Calculated properties

compound & space group & experiment & method & remark & formation energy [eV per atom] \\
\hline
Cu2 Li2 S4 Sn1 & I$\bar{4}$2m & - & GGA-PBE & - & -0.50 \\
Al1 In1 Te2 & R$\bar{3}$m & - & GGA-PBEsol & doubtful: it includes the strain energy of another functional's geometry & -0.27 \\
I1 O1 Y1 & P4/nmm & - & PBE+D3(BJ) & - & -2.96 \\
gamma-TiAl & P4/mmm & formation enthalpy = -72.7 kJ/mol & MACE-MPA-0 (machine-learned potential) & - & -0.42 \\